Simulation summary

Task: estimate the DFT (PBEsol) result for Al<sub>2</sub>NP(11-20) [P3m1, no. 156] (3.5 Å slab).
Answer: theoretical smallest direct gap 2.677 eV

Q: What does DFT (PBE) give for the As<sub>Si</sub> defect (next to 2 Ni, 3 Si and 4 Ti) in NiTi<sub>3</sub>Si<sub>4</sub> [Pm, no. 6] (with 6.25% arsenic)?
A: The lattice constant a is 5.021 Å, the lattice constant b is 4.027 Å, the lattice constant c is 5.812 Å, the mean distance from the doped site to its 9 nearest neighbours is 2.641 Å and the change in volume per atom is -0.170 %.

Q: What does DFT (PBE) give for ordered Sc<sub>0.75</sub>Ga<sub>0.25</sub>N [Pm-3m, no. 221]?
A: The volume is 11.2 Å³/atom.

In the lab, FeCo (phase not stated) shows a saturation moment per atom of 2.4 μB (293 K).
Task: estimate the DFT (PBE) result for FeCo [Imma, no. 74].
Answer: net moment 2.16 μB/atom

In the lab, MgO (Fm-3m) shows an electron affinity of 1 eV.
Q: What does r2SCAN meta-GGA give for B4 MgO(11-20) (9.9 Å slab)?
A: The electron affinity is 2.17 eV.

Task: estimate the DFT-LDA result for the Cd<sub>Na</sub> defect in NaIO<sub>2</sub>F<sub>2</sub> [Cmcm, no. 63] (sublattice concentration 1/4) (remark: doubtful).
Answer: net spin moment of the cell 0.333 μB and largest spin moment on one atom 0.112 μB

As measured, the (110) surface of ZnTe (F-43m) has an ionisation energy of 5.75 eV ((110) face).
Q: What does DFT (PBE) give for sphalerite ZnTe(110) (4.4 Å slab)?
A: The ionization energy is 5.40 eV.

In experiments on ZnTi (Pm-3m), a = 3.146 Å (B2 (CsCl type)).
Task: estimate the r2SCAN meta-GGA result for CsCl-type ZnTi.
Answer: lattice constant a 3.124 Å

Task: estimate the DFT (PBE) result for NiIrSi<sub>2</sub>(110) [Pmm2, no. 25] (8.9 Å slab) (remark: doubtful: it includes the strain energy of another functional's geometry).
Answer: surface energy 1.01 J/m2

Task: estimate the revPBE+D3(BJ) result for ordered Ge<sub>0.5</sub>Si<sub>0.5</sub>O<sub>2</sub>(010) [P2<sub>1</sub>/c, no. 14] (8.7 Å slab).
Answer: ionization energy 8.35 eV

Q: What does r2SCAN meta-GGA give for the neutral V<sub>Al</sub> defect (next to 1 Ir, 3 Mo and 6 Ru) in Al<sub>4</sub>Ir<sub>2</sub>Ru<sub>2</sub>Mo [P3m1, no. 156] (36-atom supercell)?
A: The density of states within about 0.4 eV of the Fermi level is 0.588 states/eV per atom.

Q: What does DFT (PBE) give for the (11-20) surface of KYF4 [R-3m] (8.1 Å film)?
A: The surface energy is 0.34 J/m2.

Task: estimate the DFT-LDA result for Al<sub>2</sub>CuRu(110) [P4/mmm, no. 123] (8.5 Å slab).
Answer: mean distance to the nearest neighbour 2.516 Å, distance between the film's outermost nuclei 6.456 Å and shortest distance between two atoms 2.468 Å

Q: What does PBE+D3(BJ) give for a two-dimensional structure of GeSSe [P3m1, no. 156] (thickness of 2 layers)?
A: The mean distance to the nearest neighbour is 2.478 Å, the height between the outermost atoms is 8.755 Å and the mean spacing of the layers is 5.847 Å.

Q: What does rev-vdW-DF2 give for a neutral H interstitial in Sn2S3Se [P3m1] (24-atom cell, from the pure elements) (remark: doubtful: it includes the strain energy of another functional's geometry)?
A: The defect formation energy is 0.64 eV.

Measurements on GaPO4 (P3121) find a band gap of 7.1 eV.
Task: estimate the HSE06@PBE result for GaPO4 [I-4].
Answer: theoretical band gap 6.55 eV

Task: estimate the DFT (PBE) result for the neutral V<sub>Si</sub> defect (site 2 of 3) in ordered Si<sub>2.5</sub>Ge<sub>1.5</sub>C [C2, no. 5] (30-atom supercell).
Answer: mean outward shift of the defect site's first shell of neighbours -0.248 Å and largest shift of a host atom 0.365 Å

Task: estimate the DFT (PBEsol) result for WSiC<sub>2</sub> [P3m1, no. 156].
Answer: density of states within about 0.2 eV of the Fermi level 0.271 states/eV per atom and mean Fermi velocity 4.603 10⁵ m/s

Q: What does HSEsol give for wulfenite (MoPbO<sub>4</sub>) [I4<sub>1</sub>/a, no. 88]?
A: The theoretical widest gap near the Fermi level is 3.754 eV and the theoretical gap between filled and empty levels is 3.754 eV.

Q: What does DFT (PBEsol) give for ordered Ge<sub>0.5</sub>Si<sub>4.5</sub>C<sub>2</sub> [Cm, no. 8]?
A: The density of states within about 0.4 eV of the Fermi level is 0.155 states/eV per atom.

Task: estimate the r2SCAN meta-GGA result for a sheet of Nb3SnS8 (remark: doubtful: the cell and its end members may not have kept one structure).
Answer: energy of mixing from SnS2 and NbS2 as such sheets 66.75 meV/atom

Q: What does DFT (PBEsol) give for a sheet of TaTe2?
A: The work function is 4.47 eV.

Q: What does DFT (PBEsol) give for a neutral Ge interstitial in MgGeN2 [P3m1] (under +1.6% of biaxial strain in the (0001) plane (on the ordered crystal's own axes), 36-atom cell)?
A: The theoretical gap between filled and empty levels is 0.000 eV.

Q: What does DFT-LDA give for ordered ZnS<sub>0.75</sub>Se<sub>0.25</sub> [P3m1, no. 156]?
A: The volume is 19.4 Å³/atom.

Task: estimate the PET-OMAD-S (machine-learned potential) result for Sn<sub>2</sub>Cu<sub>2</sub>AgPd<sub>3</sub> [Pm, no. 6].
Answer: energy of formation -0.28 eV/atom

Task: estimate the PET-OMat-S (machine-learned potential) result for MnIrSi [Pnma].
Answer: volume 14.0 Å³/atom

Q: What does DFT (PBEsol) give for ordered Sn<sub>0.5</sub>Si<sub>0.5</sub>O<sub>2</sub>(010) [Cmmm, no. 65] (12.9 Å slab)?
A: The electron affinity is 5.77 eV.

Q: What does DFT (PBEsol) give for HfSiO<sub>4</sub>(100) [Pmn2<sub>1</sub>, no. 31] (8.9 Å slab)?
A: The ionization energy is 5.73 eV.

Task: estimate the PBE+D3(BJ) result for Ta2SeS3 [P3m1].
Answer: density of states within about 0.4 eV of the Fermi level 0.456 states/eV per atom

Q: What does PBE+D3(BJ) give for the Te<sub>Br</sub> defect (site 2 of 4) in ordered Hf<sub>0.5</sub>Zr<sub>0.5</sub>Br<sub>4</sub> [P2, no. 3] (sublattice concentration 1/32)?
A: The theoretical widest gap near the Fermi level is 1.239 eV and the theoretical gap between filled and empty levels is 0.333 eV.

Task: estimate the PBE+D3(BJ) result for Zn3CdCl6Br2 [P3m1].
Answer: volume 23.2 Å³/atom

Task: estimate the r2SCAN+rVV10 result for B2 AgSc(110) (14.4 Å slab) (remark: doubtful: it includes the strain energy of another functional's geometry).
Answer: surface energy 1.45 J/m2